Computed values

At the revPBE level, Co (Fm-3m) shows a C<sub>12</sub> of 157.7 GPa, a C<sub>44</sub> of 137.7 GPa, a maximum spin magnetic moment on a single atom of 1.776 μB, a Poisson's ratio (Hill) of 0.288, a longitudinal wave velocity of the polycrystalline aggregate of 6.077 km s⁻¹ and a polycrystalline transverse sound velocity of 3.317 km s⁻¹. In the lab, Co (Fm-3m) shows a C12 of 160 GPa (298 K), a C44 of 92 GPa (298 K) and a Poisson's ratio of 0.337 (β (fcc), 298 K). In the lab, Co (P63/mmc) shows a longitudinal speed of sound of 5.732 km/s and a transverse speed of sound of 3000 m/s. In the lab, Co (cubic close-packed (fcc), nanocrystalline, Fm-3m) shows an ordered moment of 1.8 μB (film, 21.6 nm, for Co, 300 K, SQUID magnetometry).